| Crystal | Symmetry | Method | Largest sphere-integrated spin magnetic moment [Bohr magnetons] | Energy of the most stable non-altermagnetic spin configuration with respect to the most stable altermagnetic one [meV per magnetic atom] | experiment |
|---|---|---|---|---|---|
| dolerophanite (Cu2O(SO4)) | - | r²SCAN | 0.65 | -4.9 | ordered moment = 0.86 μB (monoclinic dolerophanite, for Cu, 1.5 K, neutron powder diffraction) |
| tetragonal MnHfSnO6 | P4_2nm | r2SCAN+U | 2.65 | -5.9 | - |